Simulation summary

1. α-MnAs: PBEsol density of states within about 0.2 eV of the Fermi level 0.692 states/eV per atom, mean Fermi velocity 3.375 10⁵ m/s, spin polarisation near the Fermi level -18.87 %, largest spin moment on one atom 2.901 μB [observed: ordered moment = 3.4 μB (NiAs type, for Mn)]
2. SnTe in Pnma: LDA bulk modulus 31 GPa [observed: SnTe (Fm-3m): bulk modulus = 37.8 GPa (isotropic average of measured elastic constants)]
3. TiSi₃O₈ in P4̄m2, -1% [001] uniaxial strain: PET-OMat-S (machine-learned potential) volume 19 Å³ per atom
4. Co₆NbGe₃Si₃ in P6mm, [0001]–[11̄00] shear strain: +4.5%: PBEsol mean distance to the nearest neighbour 2.332 Å, shortest distance from Nb to its first shell of neighbours 2.523 Å, longest distance from Nb to its first shell of neighbours 3.195 Å
5. cubic perovskite TiPbO₃: LDA hole mass (harmonic mean over directions) 0.438 m_e
6. MnCdSeTe in R3m: SCAN (remark: not the ground state) largest spin moment on one atom 4.442 μB
7. hexagonal close-packed Re, +1.5% biaxial strain parallel to (0001), zero out-of-plane strain: EAM (force field) lowest optical phonon at the zone centre (negative if imaginary) 129.7 cm⁻¹
8. ordered W₀.₅Mo₀.₅S₂ in Pm, -1% (001) biaxial strain: PBE+D3(BJ) longest distance from S to its first shell of neighbours 2.400 Å, strain normal to the (001) plane 0.525 %
9. Nb₂O₅ in Pmm2, +1.5% (001) biaxial strain: PET-MAD-S 1.6 (machine-learned potential) energy relative to the unstrained cell 5.266 meV/atom, mean in-plane stress, positive in tension 4.536 GPa
10. Li₂SbNbO₆ in R3: LDA energy of formation -2.4 eV per atom
11. rock-salt LiCl in Fm-3m: GW (G0W0 from PBE) calculated smallest direct gap 9.058 eV [observed: band gap = 9.4 eV (NaCl structure)]
12. NbTaLiNaO₆ in R3: LDA energy of formation -2.9 eV per atom
13. NiSi in Pmmn, -1.5% uniaxial strain along [001]: r2SCAN longest distance from Si to its first shell of neighbours 2.639 Å, mean transverse strain 0.473 %
14. tetragonal WO₃ in P4/ncc, under 4 GPa: PET-OMat-S (machine-learned potential) volume 14 Å³ per atom [observed: WO3 (P4/ncc) at ambient pressure: volume = 13.74 Å³/atom (diffraction)]
15. 4H-Au in P6₃/mmc: EAM (force field) volume 17 Å³ per atom [observed: Au (Fm-3m): volume = 16.96 Å³/atom (diffraction)]
16. GaAl3O6 in R-3: GLLB-SC calculated smallest direct gap 7.480 eV [observed: GaAl3O6 (alloy, R-3c): band gap = 7.88 eV (film, XPS energy-loss onset)]